Computed values

Q: What does MS2 give for AuKRbAs in P2$_{1}$/m (remark: doubtful)?
A: The harmonic average of the effective mass of holes over crystal directions is 1.829 m0.

Q: What does HISS+SOC give for AgAlTe2 in I-42d (+0.8% biaxial strain in the (110) plane)?
A: The calculated band gap E$_{g}$ is 2.20 eV.
As measured, unstrained AgAlTe2 (I-42d) has a band gap of 2.35 eV.

Task: estimate the SevenNet-0 (machine-learned potential) result for Ni$_{2}$Co in I4/mmm.
Answer: V/N 10.9 Å³ per atom

Task: estimate the LDA result for PtNO$_{2}$F$_{6}$ in Cmmm (at 6 GPa) (remark: doubtful: the run may have ended in a false, metastable or unconverged electronic or spin state).
Answer: V/N 10.2 Å³ per atom

Q: What does MACE-MPA-0 (machine-learned potential) give for CrV$_{3}$B$_{8}$ in P6/mmm?
A: The Hill-averaged shear modulus G$_{H}$ is 232.0 GPa, the polycrystalline Young's modulus (Hill) is 555.9 GPa, the second-order elastic constant C$_{11}$ is 665.6 GPa, the second-order elastic constant C$_{12}$ is 150.5 GPa, the second-order elastic constant C$_{13}$ is 157.2 GPa and the second-order elastic constant C$_{33}$ is 517.6 GPa.

Task: estimate the r2SCAN result for ordered BaMgTe$_{0.5}$Se$_{1.5}$ in Pm (remark: doubtful).
Answer: harmonic average of the effective mass of holes over crystal directions 0.393 m0

Task: estimate the PET-MAD-S 1.6 (machine-learned potential) result for Al$_{6}$GaP$_{6}$As in R3m (remark: without LO-TO splitting).
Answer: ω$_{max}$(Γ) 479 cm-1

Task: estimate the PBEsol result for Ni$_{2}$CdSi$_{2}$ in I4/mmm.
Answer: lowest ω$_{opt}$(Γ) (< 0 if imaginary) 85.00 cm-1

Q: What does WC give for Ti3Cu2Pd in P4/mmm?
A: The DOS within ~0.2 eV of E$_{F}$ is 1.334 states/eV per atom.

Q: What does CHGNet 0.3.0 (machine-learned potential) give for brookite (TiO$_{2}$) (sheared by +4.5% between the [100] and [001] axes)?
A: The E$_{strained}$ − E$_{unstrained}$ is 4.532 meV per atom and the shear stress τ is 2.997 GPa.

Q: What does EAM (force field) give for CoMg$_{5}$ in P4/mmm (remark: doubtful: it relaxed to a cell whose proportions differ from the given one's by over 8%)?
A: The incompressibility is 43 GPa.

Q: What does LAK give for Ni$_{2}$VSi$_{2}$ in P4/mbm (remark: doubtful: it includes the strain energy of another functional's geometry)?
A: The E$_{f}$ is -0.34 eV per atom.

Q: What does LDA give for ZnCuAgSiTe$_{4}$ in I$\bar{4}$ (remark: doubtful)?
A: The conduction-band effective mass is 0.23 m0.

Task: estimate the HSE06 result for SnTaBa$_{2}$O$_{6}$ in P4/mmm (remark: without LO-TO splitting).
Answer: ω$_{max}$(Γ) 641 cm-1

Task: estimate the PET-OMAD-S (machine-learned potential) result for Pd$_{6}$TaMg in P4/mmm.
Answer: Hill-averaged shear modulus G$_{H}$ 78.69 GPa, polycrystalline Young's modulus (Hill) 204.9 GPa, second-order elastic constant C$_{11}$ 252.9 GPa, second-order elastic constant C$_{12}$ 137.1 GPa, second-order elastic constant C$_{13}$ 136.3 GPa and second-order elastic constant C$_{33}$ 229.9 GPa

Task: estimate the r2SCAN result for Ag2HgSnS2Te2 in C2.
Answer: V/N 28.9 Å³ per atom

Task: estimate the PBEsol result for SrSbBiO6 in P312 (remark: without LO-TO splitting).
Answer: ω$_{max}$(Γ) 627 cm-1

Task: estimate the PBEsol result for stannite-type ZnCu$_{2}$GeS$_{4}$ (ε = +2.4% along [001], all other strain components zero).
Answer: E$_{strained}$ − E$_{unstrained}$ 3.682 meV per atom and stress along the uniaxial loading direction (positive for tension) 2.669 GPa

Task: estimate the r²SCAN+D3(BJ) result for TaNb$_{2}$ZrS$_{8}$ in P3m1.
Answer: V/N 20.3 Å³ per atom

Task: estimate the r2SCAN result for Pb5Se4Te in R-3m (at 6 GPa).
Answer: V/N 27.6 Å³ per atom

Q: What does HSE06 give for ordered Hg$_{0.2}$Zn$_{0.8}$Te in I$\bar{4}$m2 (at 4 GPa)?
A: The cell length a is 4.290 Å, the lattice constant c is 30.50 Å, the crystallographic density D$_{x}$ is 6.508 g/cm3, the avg. NN distance r$_{NN}$ is 2.617 Å, the shortest Hg–neighbor distance in the first coordination shell is 2.751 Å and the d$_{max}$ from Hg to its first coordination shell is 2.751 Å.

Task: estimate the r²SCAN+SOC result for NaGeSb in P63mc (-1% biaxial strain in the (0001) plane).
Answer: V/N 27.5 Å³ per atom

Q: What does LDA give for ordered PbS$_{0.25}$Se$_{0.5}$Te$_{0.25}$ in P4/mmm (remark: doubtful: it includes the strain energy of another functional's geometry)?
A: The E$_{f}$ is -0.45 eV per atom.

Task: estimate the HSE06 result for AgCuIn in I4mm.
Answer: incompressibility 84 GPa

Q: What does BEEF-vdW give for cubic antiperovskite Sr$_{3}$SiO?
A: The Hill-averaged shear modulus G$_{H}$ is 38.31 GPa, the polycrystalline Young's modulus (Hill) is 90.10 GPa, the second-order elastic constant C$_{11}$ is 99.58 GPa, the second-order elastic constant C$_{12}$ is 19.72 GPa, the second-order elastic constant C$_{44}$ is 37.26 GPa and the isotropic Poisson ratio (VRH) is 0.176.

Task: estimate the r2SCAN result for SnAlTa in Imma.
Answer: E$_{f}$ 0.07 eV per atom

Task: estimate the PBEsol result for K2NiF4-type ZnRb$_{2}$F$_{4}$ (remark: without LO-TO splitting).
Answer: ω$_{max}$(Γ) 370 cm-1

Task: estimate the vdW-DF2 result for BeKAs in P$\bar{6}$m2.
Answer: harmonic average of the effective mass of holes over crystal directions 0.395 m0, Hill-averaged shear modulus G$_{H}$ 28.40 GPa, polycrystalline Young's modulus (Hill) 68.12 GPa, second-order elastic constant C$_{11}$ 111.1 GPa and second-order elastic constant C$_{12}$ 22.88 GPa

Task: estimate the HSE06 result for ordered Mg$_{0.2}$Cd$_{0.8}$O in I4/m (ε$_{biax}$ = -2% in the (100) plane).
Answer: lowest ω$_{opt}$(Γ) (< 0 if imaginary) 100.2 cm-1

Task: estimate the LDA result for Ga$_{2}$CaS$_{2}$Te$_{2}$ in C2.
Answer: E$_{f}$ -0.92 eV per atom

Q: What does PBEsol give for ordered In$_{0.6}$Al$_{0.4}$As$_{0.2}$Sb$_{0.8}$ in R3m ((10$\bar{1}$0) biaxial strain, ε$_{∥}$ = +2%, ε$_{⊥}$ = 0)?
A: The calculated band gap E$_{g}$ is 0.00 eV.

Task: estimate the r2SCAN result for ordered InP$_{0.5}$As$_{0.5}$ in R3m.
Answer: V/N 27.1 Å³ per atom